Within hybrid DFT (HSE06), trigonal AsGa2InP2 [P3m1, trigonal] (4 GPa) is found to have a theoretical smallest direct gap of 1.348 eV.

Within hybrid DFT (HSE06), trigonal AgKO6Se [P312, trigonal] (12 GPa) is found to have a theoretical smallest direct gap of 2.218 eV.

Experiment gives unstrained CSi (cubic, F-43m) a smallest direct gap of 6.0 eV (300 K). cubic CSi [F-43m, cubic] (lattice fixed to that of GeC) was studied in HSE06@PBE, where its theoretical smallest direct gap equals 5.536 eV.

Mg2GeSnN4 [Pc] (+1% biaxial strain in the (001) plane) was studied in PBE+D3(BJ), where its theoretical smallest direct gap equals 1.655 eV.

In the lab, MgO (Fm-3m) shows a band gap of 7.8 eV. Within PBE0, cubic MgO [Pm-3n, cubic] is found to have a theoretical smallest direct gap of 5.162 eV.

orthorhombic NbO10PTa2 [Amm2, orthorhombic] was studied in PBE0, where its theoretical smallest direct gap equals 5.595 eV.

As measured, MgO2Zn (alloy, P63mc) has a band gap of 4.5 eV (film). Within HSE06@PBE, tetragonal MgO2Zn [P-4m2, tetragonal] (-2.4% (110) biaxial strain) is found to have a theoretical smallest direct gap of 3.587 eV.

When unstrained GaN (cubic, F-43m) is measured, the band gap is 3.23 eV (300 K). Within GW (G0W0 from PBE), zinc-blende GaN [F-43m] (+1.5% biaxial strain in the (001) plane) is found to have a theoretical smallest direct gap of 2.407 eV.

Within r2SCAN+D3(BJ), B2NAs [Cmm2] is found to have a theoretical smallest direct gap of 0.656 eV.

MgHgI4 [P-4m2] (-1.5% biaxial strain in the (001) plane) was studied in HSE06@PBE, where its theoretical smallest direct gap equals 2.723 eV.

Within HSE06@PBE, GaAlAs2 [P3m1] is found to have a theoretical smallest direct gap of 1.716 eV.

monoclinic PtS4Sn [P2/m, monoclinic] was studied in DFT-PBE, where its theoretical smallest direct gap equals 1.041 eV.

rhombohedral N2SiZn [R3m, rhombohedral] (+0.8% (0001) biaxial strain) was studied in HSE06@PBE, where its theoretical smallest direct gap equals 2.110 eV.

Within DFT (r2SCAN), tetragonal GeHfO4 [P-4m2, tetragonal] (16 GPa) is found to have a theoretical smallest direct gap of 1.832 eV.

Measurements on unstrained BaTiO3 (P4mm) find a smallest direct gap of 3.05 eV (298 K, optical absorption). rhombohedral BaTiO3 [R3m] (+3% biaxial strain in the (0001) plane) was studied in GLLB-SC, where its theoretical smallest direct gap equals 4.870 eV.

Within hybrid DFT (HSE06), tetragonal HgPbS2 [P-4m2, tetragonal] is found to have a theoretical smallest direct gap of 1.678 eV.

Within hybrid DFT (HSE06), rhombohedral Sb2Se2Te [R-3m, rhombohedral] (+1% (0001) biaxial strain) is found to have a theoretical smallest direct gap of 0.381 eV.

Within GW (G0W0 from PBE), tetragonal O6Sr2TiZr [P4mm, tetragonal] is found to have a theoretical smallest direct gap of 4.026 eV.

Within GFN1-xTB (tight binding), tetragonal HfO8Ti3 [P-4m2, tetragonal] (+1% (100) biaxial strain) is found to have a theoretical smallest direct gap of 1.531 eV.

monoclinic CO4Sn [P2, monoclinic] was studied in WC, where its theoretical smallest direct gap equals 1.721 eV.

Measurements on unstrained RuSi (P213) find a band gap of 0.26 eV (electrical transport). Within AM05, FeSi-type RuSi [P213, cubic] (+3% (001) biaxial strain) (remark: doubtful: the gap is so narrow that the bands may be crossed or inverted) is found to have a theoretical smallest direct gap of 0.268 eV.

Within PBE+D3(BJ), tetragonal As2Nb2O9Pb [I4/mmm, tetragonal] is found to have a theoretical smallest direct gap of 1.278 eV.

Within HSE06@PBE, a sheet of Ga6TeSe2S3 is found to have a theoretical smallest direct gap of 2.721 eV.

Within HSEsol, ScGa3O6 [P-3m1] (on the lattice of ScIn3O6) is found to have a theoretical smallest direct gap of 2.279 eV.

When unstrained AlF3 (R-3c) is measured, the band gap is 11.0 eV (approximate value). α-AlF3 ([1-100], [11-20] shear strain component = +2.25%) was studied in GW (G0W0 from PBE), where its theoretical smallest direct gap equals 12.50 eV.

Within PBE0@PBE, monoclinic CO4Si [P21, monoclinic] is found to have a theoretical smallest direct gap of 9.233 eV.

Within DFT-PBEsol, a nanosheet of MoSe2 (isotropic in-plane strain of -0.5%) is found to have a theoretical smallest direct gap of 1.624 eV.

Cu2ZnGeTe4 [I-42m] was studied in hybrid DFT (HSE06), where its theoretical smallest direct gap equals 0.453 eV.

ellisite (AsS3Tl3) was studied in HSE06@PBE, where its theoretical smallest direct gap equals 1.674 eV.

As measured, unstrained MoSe4W (alloy, P63/mmc) has a smallest direct gap of 1.6 eV (80 K, reflectance). hexagonal MoSe4W [P-6m2, hexagonal] (+1.2% (0001) biaxial strain) was studied in PBE+D3(BJ), where its theoretical smallest direct gap equals 1.212 eV.

trigonal AlGaInN3 [P3m1, trigonal] was studied in GW (G0W0 from PBE), where its theoretical smallest direct gap equals 1.266 eV.

trigonal SeSnSr3 [P3m1, trigonal] (lattice fixed to that of Sr3GeSe) was studied in HSE06@PBE, where its theoretical smallest direct gap equals 1.093 eV.